Calculated properties

| crystal | symmetry | case | experimental value | functional | remark | result |
|---|---|---|---|---|---|---|
| B7N4P3 | R3m | - | - | GFN1-xTB (tight binding) | - | cell volume per atom 8.4 Å^3/atom |
| Pb3HfNb2O9 | Cmmm | +2.4% (001) biaxial strain | - | DFT (r2SCAN) | doubtful | strain energy 16.90 meV atom⁻¹ |
| GeHfO3 | Pm-3m | - | - | DFT (PBEsol) | - | volumetric mass density 7.393 g/cc; mean nearest-neighbor separation 2.201 Å; lattice constant a 4.065 Å; mean distance between the hafnium site and the 6 closest atoms 2.033 Å |
| MgZnSe2 | P63mc | +2.4% biaxial strain in the (0001) plane | - | DFT (PBE) | - | out-of-plane strain ε⊥ for the (0001) orientation -1.754 % |
| CrBO3 | R-3c | - | - | DFT (PBEsol) | - | maximum spin magnetic moment on a single atom 2.340 μB |
| B1 lithium hydride | - | uniaxial strain ε = -1.5% along [110] | - | HSE06@PBE | - | calculated direct band gap 3.938 eV |
| WSiC2 | P3m1 | - | - | PET-OMat-S (machine-learned potential) | without LO-TO splitting | highest Γ-point phonon frequency 845 cm^-1 |
| chalcopyrite copper gallium diselenide | - | - | band gap 1.63 eV (chalcopyrite, 298 K, one of two listed values) | r2SCAN+D3(BJ) | - | calculated energy gap 0.64 eV |
| Sb4As3I3 | Cm | +4.5% uniaxial strain along [001] | - | PBE+D3(BJ) | - | maximum first-shell I–neighbour separation r_max 3.562 Å; mean ε_trans -1.806 % |
| SiGe7 | Cm | 2 GPa | - | DFT (PBEsol) | - | DOS within ~0.2 eV of EF 0.019 states/eV per atom |
| alpha-NaAlO2 | R-3m | +1.2% biaxial strain in the (0001) plane | - | DFT (PBEsol) | - | directionally averaged hole effective mass (harmonic mean) 2.162 mₑ |
| Al4AsSb2P | Pm | - | - | PET-OMat-S (machine-learned potential) | - | compression modulus 58 GPa |
| Ti3ReS8 | P-6m2 | 0.5 GPa | - | rev-vdW-DF2 | - | DOS within ~0.4 eV of EF 0.413 states/eV per atom |
| RbZnScN2 | P-4m2 | - | - | MACE-MPA-0 (machine-learned potential) | without LO-TO splitting | highest Γ-point phonon frequency 428 cm^-1 |
| rocksalt nickel oxide | - | - | shear modulus 84 GPa (298 K, fully dense), Young's modulus 231.9 GPa (single crystal, 298 K), ordered moment 1.77 μB (rocksalt (cubic), antiferromagnetic, for Ni), Poisson's ratio 0.28 (single crystal, 298 K) | r2SCAN+rVV10 | not the ground state | Hill shear modulus 100.7 GPa; modulus of elasticity (Hill average) 262.4 GPa; maximum spin magnetic moment on a single atom 1.668 μB; Poisson's ratio νH in the Hill approximation 0.303 |
| GaInN2 | P4/mmm | - | - | DFT (PBEsol) | - | density of states at the Fermi level 0.132 states/eV per atom; Hill shear modulus 114.5 GPa; modulus of elasticity (Hill average) 286.9 GPa; elastic stiffness constant C11 367.0 GPa; elastic stiffness constant C12 69.90 GPa; elastic stiffness constant C13 140.1 GPa |
| MoRh | R-3m | (0001) in-plane biaxial strain of +2%, no out-of-plane cell relaxation | - | PET-OMAD-S (machine-learned potential) | without LO-TO splitting | highest Γ-point phonon frequency 174 cm^-1 |
| Hf5ZrN6 | P2/m | - | - | DFT (PBEsol) | - | DOS within ~0.4 eV of EF 0.291 states/eV per atom |
| SiGe | P3m1 | -0.75% (0001) biaxial strain | - | Tersoff (force field) | - | strain energy 1.519 meV atom⁻¹; avg. in-plane stress (+ = tension) -1.542 GPa |
| GeSi3 | R-3m | - | - | DFT (PBEsol) | - | Debye temperature derived from elastic moduli 517.4 K |
| Ag9InSnBi | P3m1 | - | - | PET-MAD-S 1.6 (machine-learned potential) | - | compression modulus 71 GPa |
| AgKBr2 | P4/mmm | - | - | DFT (PBE) | - | directionally averaged hole effective mass (harmonic mean) 2.241 mₑ |
| InAlPAs | R3m | - | - | DFT (PBEsol) | - | volumetric mass density 4.266 g/cc; mean nearest-neighbor separation 2.431 Å; lattice constant a 4.090 Å; unit cell dimension c 19.97 Å; mean distance between the arsenic site and the 4 closest atoms 2.522 Å |
| hexagonal antiperovskite Ba3NBi | - | - | - | DFT (PBE) | - | cell volume per atom 35.5 Å^3/atom |
| Li4C2PN3 | Amm2 | uniaxial strain ε = -1.2% along [001] | - | DFT (PBEsol) | - | lattice constant a 5.720 Å; unit-cell edge length b 5.663 Å; unit cell dimension c 8.860 Å; volumetric mass density 1.444 g/cc; mean nearest-neighbor separation 1.605 Å; d_min(C–first shell) 1.218 Å |
| ZnMgO2 | P4/nmm | - | - | DFT (PBE) | - | wavenumber of the lowest-lying optical phonon at the Brillouin zone centre (negative if imaginary) 13.44 cm^-1 |
| Cd4Zn2S3Se3 | P3m1 | - | - | DFT (PBEsol) | - | enthalpy of formation -0.62 eV/atom |
| AgAu2Pt | F-43m | same cell size and shape as AgAu2In | - | PET-MAD-S 1.6 (machine-learned potential) | - | wavenumber of the lowest-lying optical phonon at the Brillouin zone centre (negative if imaginary) 54.10 cm^-1 |
| Ge3Si3N8 | Pm | - | - | DFT (r2SCAN) | - | calculated direct band gap 3.878 eV |
| bcc potassium | - | - | volume 71.77 Å³/atom (66 K, diffraction) | DFT (PBE) | - | cell volume per atom 75.8 Å^3/atom |
| InGaAlAs3 | Cm | - | - | SevenNet-0 (machine-learned potential) | - | Debye temperature derived from elastic moduli 251.2 K |
| LiVF4 | P21/c | - | - | PBE+U | - | cell volume per atom 11.6 Å^3/atom |